| Compound | Space group | System | Functional | Remark | Result | lab value |
|---|---|---|---|---|---|---|
| manganese(II) carbodiimide | No. 166 | substitutional sulfur on the nitrogen site (SN), site fraction 1/16 | AK13 | - | net spin magnetisation per cell 1 μ_B; maximum atom-resolved spin moment 4.571 μ_B | - |
| niobium molybdenum sulfide NbMo3S8 | No. 8 | isolated sheet, 1 ML | r2SCAN | - | work function φ 6.05 eV | - |
| zinc-blende cadmium(II) sulfide | No. 216 | substitutional palladium on the cadmium site (PdCd), site fraction 1/16 | HSE06 | doubtful: differences from other cells or methods may come from unequal k-meshes, smearings or other settings | calculated largest E_g near the Fermi energy 0.433 eV; calculated ε(lowest unoccupied) − ε(highest occupied) 0.430 eV | undoped CdS (zincblende, F-43m): band gap = 2.4 eV (300 K, direct) |
| ZrTaSn2Se8 | P2/m | neutral Se vacancy (next to 2 Sn and 1 Ta), 36-atom cell, from the pure elements | PET-OMAD-S (machine-learned potential) | doubtful: it includes the strain energy of another functional's geometry | ΔE_f 1.10 eV | - |
| indium zirconium chloride In2ZrCl6 | No. 12 | - | PBEsol | - | average electron effective mass 0.88 mₑ | - |
| SnSi3CGe3 | No. 25 | neutral germanium-on-tin antisite (GeSn), relative to the pure elements, supercell of 32 atoms | PET-OMat-S (machine-learned potential) | - | ΔE_f -0.50 eV | - |
| manganese silver selenide MnAg3Se4 | No. 121 | (100) slab, t_film = 8.8 Å | PBEsol | - | electronic DOS in a window of about ±0.2 eV centered on the Fermi energy 0.349 states/eV per atom; spin polarization ratio near the Fermi energy 61.65 %; maximum atom-resolved spin moment 3.166 μ_B | - |
| Pd2CuSn4 | R-3m | (10-11) surface, 11.0 Å film | HSEsol | - | work function φ 4.47 eV | - |
| intermetallic Co2PtNi2 | - | (110)-cut slab, film thickness ~7 Å, plane indexed on the ordered lattice | HSE06 | doubtful: the cells may be in different spin or electronic states, so their differences needn't come from the stated change | electronic DOS in a window of about ±0.2 eV centered on the Fermi energy 0.249 states/eV per atom; spin polarization ratio near the Fermi energy -5.20 %; maximum atom-resolved spin moment 2.198 μ_B | - |
| intermetallic Ir4CuGa3 (100) surface | No. 139 | t_film = 10.6 Å | HISS | - | electronic DOS in a window of about ±0.2 eV centered on the Fermi energy 0.292 states/eV per atom | - |
| MnP-type molybdenum monoarsenide | - | - | optB88-vdW | - | E_f -0.14 eV atom⁻¹ | - |
| AgTeF6 | No. 225 | neutral silver vacancy defect (VAg), relative to the pure elements, supercell of 32 atoms | LDA | doubtful: it includes the strain energy of another functional's geometry | ΔE_f 1.06 eV | - |
| double perovskite Sr2CaWO6 | No. 14 | substitutional lutetium on the strontium site (LuSr), site fraction 1/8 | HSE06 | doubtful: the cell isn't fully relaxed | calculated largest E_g near the Fermi energy 4.694 eV; calculated ε(lowest unoccupied) − ε(highest occupied) 0.000 eV | undoped Sr2CaWO6 (double perovskite, P21/c): band gap = 3.51 eV (powder, optical gap quoted from earlier work) |
| LuGaO3 | R-3c | - | r2SCAN | - | E_f -2.88 eV atom⁻¹ | - |
| ordered Sc0.875Ga0.125N | No. 12 | neutral scandium vacancy defect (VSc) (site 2 of 4), relative to the pure elements, supercell of 32 atoms | LDA | doubtful: it includes the strain energy of another functional's geometry | ΔE_f 10.01 eV | - |
| Li2CrCl4 | C2/c | neutral O interstitial, 28-atom cell, from the pure elements | HSE06 | not the ground state; doubtful: it includes the strain energy of another functional's geometry | ΔE_f 0.48 eV | - |
| In7P2As2Sb3 | No. 119 | substitutional sulfur on the antimony site (SSb) (site 1 of 2), site fraction 1/6 | LDA | doubtful: it includes the strain energy of another functional's geometry | energy of substitution -0.43 eV | - |
| Y4Co2Ni6SiGe7 | No. 121 | - | optPBE-vdW | doubtful: it includes the strain energy of another functional's geometry | E_f -0.66 eV atom⁻¹ | - |
| NbNi3 | Pmmn | (001) surface, 13.5 Å film | PBEsol | - | electronic DOS in a window of about ±0.2 eV centered on the Fermi energy 0.659 states/eV per atom | - |
| zinc ruthenium oxide Zn4RuO6 | No. 167 | - | r2SCAN | - | E_f -1.23 eV atom⁻¹ | - |
| B4PAsSb2 | No. 25 | neutral native phosphorus interstitial (P_i), 64-atom host supercell | HSE12 | doubtful: the k-mesh, or the interpolation on it, may be too coarse | calculated largest E_g near the Fermi energy 1.049 eV; net spin magnetisation per cell 1 μ_B; maximum atom-resolved spin moment 0.028 μ_B | - |
| intermetallic Ba2ZnGa3Al4 | No. 21 | substitutional cadmium on the gallium site (CdGa) (5-fold site), site fraction 1/9 | PBEsol | - | electronic DOS in a window of about ±0.4 eV centered on the Fermi energy 0.321 states/eV per atom | - |
| ordered Ga0.625Al0.375P | No. 8 | substitutional sulfur on the phosphorus site (SP) (site 4 of 8), site fraction 1/16 | r2SCAN+D3(BJ) | - | energy of substitution 0.47 eV | - |
| MoSn2O6 | P42/mnm | (001) surface, 4.9 Å film | PBEsol | doubtful | work function φ 5.13 eV | - |